First-principles data

Formula; Space group; System; Method; Remark; Result; experiment
LiBS2; P3m1; -; HSE06@PBE; -; calculated smallest direct gap 2.405 eV; -
SnSi3C4; P-43m; +0.8% uniaxial strain along [111]; DFT-LDA; -; "energy relative to the unstrained cell 0.980 meV/atom; uniaxial stress, positive in tension 3.536 GPa"; -
2H-WSe2; P63/mmc; -3.6% uniaxial strain along [0001], other dimensions held; GFN1-xTB (tight binding); without LO-TO splitting; top optical phonon 315 cm⁻¹; unstrained WSe2 (P63/mmc): highest zone-centre phonon = 310 cm⁻¹ (resonant Raman scattering)
CsGeBrCl2; P4/mmm; -; GGA-PBE; -; energy of formation -1.32 eV per atom; -
Nb2ZrN3; Immm; -; GGA-PBE; -; "lattice constant a 3.144 Å; lattice constant b 4.470 Å; lattice constant c 9.604 Å; density 7.851 g/cm³; mean distance to the nearest neighbour 2.211 Å; shortest distance from N to its first shell of neighbours 2.202 Å"; -
rutile (TiO2); -; +3% uniaxial strain along [001]; GGA-PBEsol; -; "lowest optical phonon at the zone centre (negative if imaginary) -110.0 cm⁻¹; mean electronic relative permittivity 8.178; long-wavelength refractive index (mean over directions) 2.860"; unstrained TiO2 (rutile, P42/mnm): electronic permittivity = 7.37 (weighted mean over directions), refractive index = 2.7 (visible)
ordered In0.25Ga0.375Al0.375N; Cm; -; SevenNet-0 (machine-learned potential); without LO-TO splitting; top optical phonon 713 cm⁻¹; -
Sn3ZrSe8; P-3m1; -1.5% uniaxial strain along [1-100]; PBE+D3(BJ); -; volume 25.1 Å³ per atom; -